DFT results

[MACE-MPA-0 (machine-learned potential)] SiGe3 (space group P-6m2), +1% uniaxial strain along [1-100] (remark: without LO-TO splitting): highest-frequency Γ mode without LO–TO splitting = 390 cm^-1
[PET-OMAD-S (machine-learned potential)] ZrNbNi2 (space group Pm), -3.6% uniaxial strain along [010], other dimensions held: energy difference ΔE with respect to the unstrained lattice = 14.30 meV/atom, uniaxial tensile stress (negative in compression) = -8.926 GPa
[GGA-PBE] KLaO2 (space group R-3m), +3.6% biaxial strain in the (10-10) plane (remark: doubtful): directionally averaged hole effective mass (harmonic mean) = 1.496 m_e
[HSE06@PBE] rock-salt ZnO (space group Fm-3m): calculated E_gap = 2.4 eV [measured: ZnO (P63mc): band gap = 3.2 eV (300 K)]
[MEAM (force field)] face-centered cubic Cu: bulk modulus B0 = 142 GPa [measured: bulk modulus = 137.8 GPa]
[WC] cubic V2CuSe4 (space group No. 227) (remark: doubtful: it includes the strain energy of another functional's geometry): E_f = -0.6 eV atom⁻¹
[PET-OMat-S (machine-learned potential)] A15 AuTa3, -0.75% biaxial strain in the (001) plane: energy difference ΔE with respect to the unstrained lattice = 2.198 meV/atom, mean in-plane stress σ∥ (positive = tensile) = -2.701 GPa
[HSE06@PBE] monoclinic PtZrS4 (space group No. 10): calculated E_gap = 1.2 eV
[TPSS] rhombohedral ordered Cd0.5Zn0.5S (space group No. 160), -2.4% uniaxial strain along [0001], other dimensions held: calculated E_gap = 1.6 eV
[GGA-PBEsol] rhombohedral Ta2Li2O3Te3 (space group No. 146): E_f = -1.3 eV atom⁻¹
[PET-MAD-S 1.6 (machine-learned potential)] orthorhombic Sn2CoCu5 (space group No. 25): cell volume per atom = 14 Å3/atom
[rev-vdW-DF2] orthorhombic WO2F2 (space group No. 26), +1% biaxial strain in the (100) plane: energy difference ΔE with respect to the unstrained lattice = 1.612 meV/atom, mean in-plane stress σ∥ (positive = tensile) = 1.720 GPa
[EAM (force field)] rhombohedral Cu4Pt (space group No. 166): softest optical mode frequency at q = 0 (negative if unstable) = 47.24 cm^-1
[GFN1-xTB (tight binding)] monoclinic ordered Si0.5Ge0.5 (space group No. 8): E − E(I212121 ordering) = 4.122 meV/atom
[LDA] orthorhombic SnO (space group No. 31): E_f = -1.3 eV atom⁻¹ [measured: SnO (P4/nmm): formation enthalpy = -286.2 kJ/mol (298 K)]
[SCAN] cubic perovskite NbAgO3: calculated direct band gap = 1.912 eV [measured: NbAgO3 (Pbcm): optical gap = 2.8 eV (roughly, at an unstated temperature, by optical absorption, on a polycrystal)]